{"compound": "Ga4Se3S", "space_group": "P3m1", "method": "SevenNet-l3i5+D3(BJ) (machine-learned potential)", "V/N [Å3/atom]": 23.7}
{"compound": "Al2TeO6", "space_group": "P4_2/mnm, #136", "method": "MACE-MPA-0 (machine-learned potential)", "V/N [Å3/atom]": 9.9}
{"compound": "MnFe intermetallic", "space_group": "P4/mmm, #123", "system": "-1.5% biaxial strain in the (100) plane", "method": "DFT (PBE)", "remark": "doubtful", "V/N [Å3/atom]": 10.3}
{"compound": "B2 MgAu", "space_group": "Pm-3m", "measured": "volume 17.31 Å³/atom (diffraction)", "method": "r2SCAN+D3(BJ)", "V/N [Å3/atom]": 17.2}
{"compound": "ordered PbZnSe0.5Te1.5", "space_group": "Pmmm, #47", "method": "DFT (PBEsol)", "V/N [Å3/atom]": 27.3}
{"compound": "Sn5S3Se7", "space_group": "P3m1", "system": "+3% biaxial strain in the (0001) plane", "method": "rev-vdW-DF2", "V/N [Å3/atom]": 25.8}
{"compound": "platinum nickel silicide PtNiSi2", "space_group": "Pmn2_1, #31", "method": "DFT (PBEsol)", "V/N [Å3/atom]": 13.4}
{"compound": "ordered In0.5Ga0.5AlO3", "space_group": "R3, #146", "system": "-1.2% biaxial strain in the (0001) plane", "method": "MACE-MPA-0 (machine-learned potential)", "V/N [Å3/atom]": 9.8}